Computed values

1. MgCdCl4 (magnesium cadmium chloride), two-dimensional crystal: DFT-LDA E$_{vac}$ − E$_{VBM}$ 8.21 eV
2. GeSn8C [Imm2]: MACE-MPA-0 (machine-learned potential) B$_0$ 53 GPa
3. InGa3SeS3 [P3m1], +1.6% biaxial strain in the (0001) plane, other dimensions held: GW (G₀W₀@PBE) theoretical E$_{gap}$ 1.69 eV
4. O'3-sodium nickel oxide: DFT (r2SCAN) shortest O–neighbor distance in the first coordination shell 1.900 Å, distance from O to its farthest first-shell neighbor 1.900 Å
5. Ti$_3$GeO$_8$ [Cm, No. 8], -3% isotropic strain within the (100) plane: GFN1-xTB (tight binding) (remark: doubtful) effective mass of electrons 2.48 mₑ
6. NiTi$_3$Si$_4$ [Pm, No. 6], +2.25% isotropic strain within the (001) plane: AM05 DOS within ~0.2 eV of E$_F$ 0.501 states/eV per atom
7. B$_3$PAsSb [P3m1, No. 156]: DFT (PBE) B$_0$ 124 GPa
8. Nb$_3$GeO$_8$ [P4/mmm, No. 123]: PBE+U lowest Γ-point phonon frequency excluding acoustic modes (imaginary reported as negative) -172.1 cm^-1
9. PdMnLa [Imma, No. 74], cell parameters taken from LaMnCo: LDA (VWN) DOS within ~0.2 eV of E$_F$ 1.045 states/eV per atom, spin polarization near the Fermi level -42.43 %, highest spin moment of any atom 2.707 Bohr magnetons
10. Cu$_2$MgSr$_2$Bi$_2$O$_8$ [I4/mmm, No. 139]: DFT-LDA (remark: doubtful) DOS within ~0.4 eV of E$_F$ 0.174 states/eV per atom
11. AuCu3-type Sn$_3$Y [Pm-3m, No. 221]: MACE-MPA-0 (machine-learned potential) longitudinal sound velocity v$_l$ (polycrystalline) 3.473 km s⁻¹, polycrystalline transverse sound velocity 1.606 km s⁻¹, elastic-constant Debye temperature T$_D$ 181.0 K [measured: Debye temperature = 210 K (calorimetric)]
12. CdSeMoO$_6$, 2D form, -3% in-plane biaxial strain: HSE06@PBE E$_{vac}$ − E$_{VBM}$ 9.57 eV
13. Ir2Pd [I4/mmm], +1.6% biaxial strain in the (001) plane, other dimensions held: SCAN DOS within ~0.2 eV of E$_F$ 1.111 states/eV per atom, mean magnitude of the group velocity on the Fermi surface 4.335 10⁵ m/s, ΔE vs. the undeformed cell 15.12 meV per atom, average in-plane normal stress (+ tensile, − compressive) 10.31 GPa
14. Sn3PO4F3 [R3], -1% biaxial strain in the (0001) plane: DFT-LDA (remark: doubtful) effective mass of electrons 1.21 mₑ
15. MnFeCoAl [F-43m]: RPBE (remark: doubtful: it includes the strain energy of another functional's geometry) enthalpy of formation -0.19 eV atom⁻¹
16. HfSi4CGe4 [R3m]: rev-vdW-DF2 atomic volume 19.5 Å3/atom
17. NbTaC [P-3m1, No. 164], +0.75% isotropic strain within the (11-20) plane: DFT-LDA ΔE vs. the undeformed cell 2.305 meV per atom, average in-plane normal stress (+ tensile, − compressive) 3.779 GPa
18. Pb$_3$S$_2$Se [I4/mmm, No. 139], +0.8% isotropic strain within the (001) plane: SevenNet-l3i5 (machine-learned potential) atomic volume 28.5 Å3/atom
19. AgW$_2$ [Fmmm, No. 69]: EAM (force field) B$_0$ 203 GPa
20. wurtzite gallium arsenide [P6$_3$mc, No. 186]: DFT (PBE) ρ$_{calc}$ 5.061 g/cm³, average nearest-neighbor distance 2.486 Å, unit-cell parameter a 4.052 Å, cell parameter along the c axis 6.676 Å, min. NN distance for Ga 2.486 Å [measured: a = 3.989, c = 6.564 Å (powder); GaAs (cubic, F-43m): density = 5.32 g/cm³ (298 K)]
21. HfSi2N4 [R3m]: GFN1-xTB (tight binding) atomic volume 10.1 Å3/atom
22. Li$_2$AsPS$_6$ [Cm, No. 8]: DFT (r2SCAN) reciprocal of the direction-averaged inverse hole effective mass 1.130 mₑ
23. 4H-germanium: DFT (PBE) atomic volume 23.9 Å3/atom [measured: Ge (Fd-3m): volume = 22.64 Å³/atom (298 K, diffraction)]
24. zinc tin nitride (ZnSnN$_2$) [R-3m, No. 166]: optB88-vdW (remark: without LO-TO splitting) highest Γ-point phonon frequency 532 cm^-1